DFT results

Crystal	Space group	Method	Remark	Result	experiment
hexagonal close-packed zinc	-	DFT (PBE)	-	K<sub>0</sub> 66 GPa	bulk modulus 59.8 GPa (hcp)
wurtzite cadmium selenide	P6<sub>3</sub>mc, hexagonal	vdW-DF-cx	-	K<sub>0</sub> 50 GPa	bulk modulus 53 GPa
K2ZnSn2Se6	P4/ncc	r2SCAN0	-	calculated band gap 3.6 eV	K2ZnSn2Se6 (tetragonal): band gap 1.71 eV
rock-salt strontium telluride	-	vdW-DF2	-	ΔE<sub>f</sub> -1.9 eV per atom	-
cubic platinum diarsenide (PtAs<sub>2</sub>)	Pa-3, cubic	BLYP	-	V/N 20 A^3/atom	volume 17.70 Å³/atom (diffraction)
alpha-germanium selenide	Pnma, orthorhombic	HSE06+D3	D3 may have made this false; of the electrons alone, at long wavelengths	refraction index 3.59; double refraction 0.163	refractive index 4.25 (at 589 nm)
wurtzite ZnS	P63mc	vdW-DF3-opt2	-	calculated band gap 2.0 eV	band gap 3.91 eV (2H, 2 K, gap at Gamma)
β-magnesium molybdate	-	optB86b-vdW	-	lattice parameter along the a axis 10.325 Å; b-axis lattice constant 9.318 Å; c 7.067 Å; interaxial angle β 107.01 deg	-